DFT results

[PBE] disodium peroxide (NaO) in Immm, -3.6% biaxial strain in the (010) plane: computed direct gap Eg,dir = 2.035 eV
[PW91] rubidium hexafluoroarsenate(V) (RbAsF6) in R-3: computed direct gap Eg,dir = 4.921 eV
[PBE] PdBa4O6 in R-3c, +1.6% biaxial strain in the (10-10) plane: computed direct gap Eg,dir = 1.241 eV
[PBE] ordered Ti0.5Hf0.5O2 in Cmmm: computed direct gap Eg,dir = 2.288 eV
[PBE] H2CdGeO4 in Pm, -3% biaxial strain in the (001) plane: computed direct gap Eg,dir = 1.624 eV
[PBE+D3(BJ)] magnesium aluminium oxide (MgAl2O4) in Cmcm: computed direct gap Eg,dir = 5.192 eV
[TPSS] ordered Hf0.25Zr0.5Ti0.25O2 in Pm, -1.5% biaxial strain in the (010) plane: computed direct gap Eg,dir = 3.138 eV
[r2SCAN] cotunnite-type calcium difluoride: computed direct gap Eg,dir = 8.667 eV [expt.: CaF2 (fluorite, Fm-3m): smallest direct gap 11.7 eV (single crystal, Γ15-Γ1 interband transition, above exciton peak, reflection spectra)]
[PBE] HfSnGe2O8 in Cmmm: computed direct gap Eg,dir = 1.844 eV
[PBE0@PBE] LuYO3 in P63/mmc, -2.4% uniaxial strain along [0001]: computed direct gap Eg,dir = 5.759 eV
[PBE0] LaTeCl in P4/nmm: computed direct gap Eg,dir = 1.800 eV
[B3LYP] LaScO3 in P3m1, at 4.5 GPa: computed direct gap Eg,dir = 5.806 eV [expt.: LaScO3 (Pnma) at ambient pressure: band gap 6.0 eV (onset of optical conductivity)]
[r2SCAN] stannite CZGeS: computed direct gap Eg,dir = 0.774 eV [expt.: band gap 2.25 eV (stannite, 300 K, direct)]
[PBEsol] HfGeSi4O12 in C2, at 3 GPa: computed direct gap Eg,dir = 4.796 eV
[HSE06] ZrHf2SiO8 in Pm: computed direct gap Eg,dir = 5.688 eV
[RPBE] Al4P3As in R3m: computed direct gap Eg,dir = 2.390 eV
[HSE06@PBE] ordered Sr0.5Ca0.5SnO3 in Fm-3m, at 5 GPa: computed direct gap Eg,dir = 3.715 eV
[SCAN] ordered Ga0.5Al0.5N in P3m1: computed direct gap Eg,dir = 3.473 eV
[rev-vdW-DF2] Al3B5N8 in Imm2: computed direct gap Eg,dir = 2.331 eV
[HSEsol] KAl4O6I in P6/mmm: computed direct gap Eg,dir = 2.801 eV
[GW (G0W0 from PBE)] BaSrTi2O6 in R3m, -2% biaxial strain in the (0001) plane: computed direct gap Eg,dir = 3.343 eV [expt.: BaSrTi2O6 (alloy, Pm-3m): smallest direct gap 3.96 eV (film, optical transmittance)]
[LAK] Y3Sc4N7 in C2/m, C2/m order with 48% unlike pairs: computed direct gap Eg,dir = 1.282 eV
[PBE0] Sn2TiS3Se3 in P3m1: computed direct gap Eg,dir = 1.781 eV
[GLLB-SC] MgP2SnS6, sheet, -1.6% biaxial strain in its plane: computed direct gap Eg,dir = 3.536 eV